DFT results

[PBE+D4] LiMg₇ (P-6m2, #187): mean atomic volume = 22 Å3/atom
[r²SCAN] GeO₈Si₂W (P3m1, #156): mean atomic volume = 20 Å3/atom
[GGA-PBE] NbO₆Pb₂Sc (Amm2, #38), biaxially strained by -4.5% in the (100) plane: mean atomic volume = 14 Å3/atom
[PET-OMat-S (machine-learned potential)] Cr3Si-type triniobium aluminide, biaxially strained by -1% in the (110) plane: mean atomic volume = 18 Å3/atom
[r²SCAN] FeMnPt₆ (P4/mmm, #123), +0.5% axial strain in the [110] direction: mean atomic volume = 15 Å3/atom
[PET-OMat-S (machine-learned potential)] LiNbO3 (C2/m), +0.5% biaxial strain in the (001) plane: mean atomic volume = 13 Å3/atom; vs experimental value: unstrained LiNbO3 (R3c): volume 10.55 Å³/atom (diffraction)
[MACE-MPA-0 (machine-learned potential)] BiInTe₂Zr₂ (P-4m2, #115): mean atomic volume = 25 Å3/atom
[GGA-PBE] AlTiW₂ (Fm-3m, #225): mean atomic volume = 16 Å3/atom
[GGA-PBE] Hg₂SeTe (P-4m2, #115): mean atomic volume = 34 Å3/atom
[DFT-LDA] CHfN₄Ti₄ (R3m, #160): mean atomic volume = 10 Å3/atom
[GGA-PBE] YAlO₃ (yttrium orthoaluminate) (I4/mcm, #140): mean atomic volume = 10 Å3/atom; vs experimental value: YAlO3 (P63/mmc): volume 12.34 Å³/atom (diffraction)
[MACE-MPA-0 (machine-learned potential)] CaCuOTe (Cmcm, #63): mean atomic volume = 19 Å3/atom
[GGA-PBEsol] Cl₂Cu₄O (I4/mmm, #139), under 9 GPa: mean atomic volume = 13 Å3/atom
[r2SCAN+rVV10] NbSi5C6 (P3m1): mean atomic volume = 11 Å3/atom
[GGA-PBEsol] AsCNb₂ MAX phase: mean atomic volume = 14 Å3/atom
[GGA-PBE] CuGaO₆Ti₂ (P4/mmm, #123): mean atomic volume = 11 Å3/atom